First-principles data

NaMnAs (P4/nmm) / revPBE / calculated bandgap energy: 0.48 eV
Ti4ZnGaC2 (No. 187) / GGA-PBE / calculated bandgap energy: 0.00 eV
HgIn2S4 (I-4), at 2 GPa / HSE06@PBE / calculated bandgap energy: 1.95 eV [measured: HgIn2S4 (spinel, Fd-3m) at ambient pressure: band gap = 2.0 eV]
PbAs2O6 (No. 162) / GGA-PBE / calculated bandgap energy: 2.12 eV
Ag5Au3Sb4 (Pmm2), on the lattice of Ag5In3Sb4 / LDA / calculated bandgap energy: 0.00 eV
rhombohedral GeTe, (0001) in-plane biaxial strain of -1% / HSE03 / calculated bandgap energy: 0.40 eV [measured: unstrained GeTe (R3m): optical gap = 0.8 eV (crystalline, approximate absorption edge, probably Burstein-shifted above the true gap)]
HfZrS2Se2 (No. 1), P1 configuration, 67% heteroatomic pairs / HSE06@PBE / calculated bandgap energy: 2.82 eV
NbTiCo4 (No. 216) / AM05 / calculated bandgap energy: 0.00 eV
Fe5CdO8 (F-43m), at 3 GPa / GGA-PBE / calculated bandgap energy: 0.00 eV
Hf2MoCN2 (No. 164) / r²SCAN / calculated bandgap energy: 0.00 eV
α-PbO2-type SnO2 (Pbcn) / HSE06@PBE / calculated bandgap energy: 2.65 eV [measured: SnO2 (Pbcn): band gap = 3.74 eV (film, optical transmission)]
TiSi2O6 (No. 5), 7.5 GPa / HSE / calculated bandgap energy: 6.25 eV